Computed values

Within PBEsol, LaCuOS in #129 (+2% equibiaxial strain in (001), other strain components zero) is found to have a calculated smallest direct gap of 1.561 eV. In the lab, unstrained LaCuOS (ZrCuSiAs type, P4/nmm) shows a band gap of 3.1 eV (direct).
CoMo$_{3}$ in #71 was studied in EAM (force field) (remark: not the ground state), where its lowest zone-centre optic mode frequency (negative when imaginary) equals 134.5 cm-1.
Within PBE, In2CuSn in P3m1 is found to have a N(E) within ~0.2 eV of E$_{F}$ of 0.458 states/eV per atom and a mean Fermi velocity ⟨v$_{F}$⟩ of 9.515 10⁵ m/s.
NbTaSi in Ima2 was studied in r2SCAN, where its N(E) within ~0.2 eV of E$_{F}$ equals 0.570 states/eV per atom.
Hf2Zr2TiN5 in Immm was studied in PET-OMat-S (machine-learned potential), where its lowest zone-centre optic mode frequency (negative when imaginary) equals 112.0 cm-1.
Within PBEsol, Nb in Im-3m is found to have a cell length a of 3.271 Å, a crystal density of 8.820 g/cc and a mean nearest-neighbour distance of 2.832 Å. Experiment gives it a = 3.299 Å (298 K) and a density of 8.57 g/cm³ (at STP).
Within PBE, rocksalt AgI is found to have a calculated smallest direct gap of 2.281 eV. Experiment gives AgI (wurtzite, P63mc) a band gap of 2.8 eV (300 K).
Within PBE, ordered Sn$_{0.5}$Ge$_{0.25}$Si$_{0.25}$ in #8 (remark: doubtful: it includes the strain energy of another functional's geometry) is found to have an enthalpy of formation of 0.24 eV atom⁻¹.
WRuAs$_{2}$Cl$_{2}$ in #187 was studied in LDA, where its N(E) within ~0.2 eV of E$_{F}$ equals 0.495 states/eV per atom.
Within rSCAN, PbSiCSn in #156 is found to have a N(E) within ~0.2 eV of E$_{F}$ of 0.285 states/eV per atom and a mean Fermi velocity ⟨v$_{F}$⟩ of 8.356 10⁵ m/s.
GeHf$_{2}$N$_{4}$ in #160 was studied in SevenNet-0 (machine-learned potential), where its lowest zone-centre optic mode frequency (negative when imaginary) equals 41.19 cm-1.
ordered ScIn$_{0.5}$Ga$_{0.5}$O$_{3}$ in #146 was studied in r2SCAN, where its direction-averaged hole mass m$_{h}$ (harmonic mean) equals 1.453 m₀.
Within LAK, CaMgTe$_{4}$ in #14 is found to have a direction-averaged hole mass m$_{h}$ (harmonic mean) of 0.588 m₀.
ordered MgTe$_{0.25}$Se$_{0.25}$S$_{0.5}$ in #8 was studied in revPBE, where its bulk modulus B equals 42 GPa.
ScAlN2 in P4/mmm (+3% biaxial strain in the (100) plane) was studied in PET-MAD-S 1.6+D3(BJ) (machine-learned potential), where its average volume per atom equals 10.3 A^3/atom.
MgCdPbGeO$_{6}$ in #146 was studied in PET-OMat-S (machine-learned potential), where its bulk modulus B equals 136 GPa.
Within PBEsol, La$_{2}$ScFeO$_{6}$ in #148 (at p = 10 GPa) is found to have a largest local magnetic moment (spin contribution) of 0.907 μ_B.
bcc Sb was studied in PET-MAD-S 1.6 (machine-learned potential), where its average volume per atom equals 26.8 A^3/atom. Experimentally, Sb (R-3m) has a volume of 30.20 Å³/atom (diffraction).
ZrMo2O8 in P-3m1 (-0.75% biaxial strain in the (0001) plane) was studied in PET-OMat-S+D3(BJ) (machine-learned potential), where its average volume per atom equals 16.6 A^3/atom. In experiments on unstrained ZrMo2O8 (C2/c), the volume is 13.00 Å³/atom (diffraction).
Within PBE, LaMnP in #194 is found to have an average volume per atom of 20.7 A^3/atom.
Mn5SiC2 in I4/mcm was studied in PBE, where its magnetic moment per atom equals 0.34 μB per atom.
Within HSE06, PbSb2O6-type CaSb$_{2}$O$_{6}$ is found to have a calculated bandgap energy of 4.61 eV. In experiments on it, the band gap is 3.6 eV (layered structure).
ZrSi5N8 in Pm was studied in PBE, where its calculated smallest direct gap equals 2.768 eV.
TaN in #194 was studied in PBE, where its average volume per atom equals 10.9 A^3/atom. Experiment gives it a volume of 9.89 Å³/atom (diffraction).
Within PBEsol, Ca$_{3}$ReH$_{7}$ in #194 is found to have an electron band mass of 0.92 m₀.
Sr$_{3}$InMnO$_{6}$ in #15 was studied in PBE+U, where its magnetic moment per atom equals 0.36 μB per atom.
Within HSE06@PBE, Mg$_{6}$S$_{2}$Se$_{3}$Te in #156 is found to have a calculated bandgap energy of 2.19 eV.
Within PET-MAD-S 1.6 (machine-learned potential), SnSi$_{3}$CGe$_{3}$ in #8 (uniaxial strain ∥ [010]: -0.75%) is found to have an average volume per atom of 19.4 A^3/atom.
Ga$_{2}$AlN$_{3}$ in #186 was studied in RPBE, where its direction-averaged hole mass m$_{h}$ (harmonic mean) equals 0.608 m₀.
SrNi2As2 in I4/mmm (+3% biaxial strain in the (001) plane) was studied in PBE, where its out-of-plane strain normal to (001) equals -4.556 %.
TiTaWCo9 in P3m1 (+2.4% uniaxial strain along [0001]) was studied in r2SCAN, where its N(E) within ~0.4 eV of E$_{F}$ equals 0.854 states/eV per atom, its strain energy equals 8.965 meV/atom and its uniaxial stress (tension positive) equals 10.64 GPa.
Ag$_{3}$AsSe$_{3}$ in #161 (-3% isotropic strain within the (0001) plane) was studied in r2SCAN+D4, where its calculated bandgap energy equals 0.79 eV.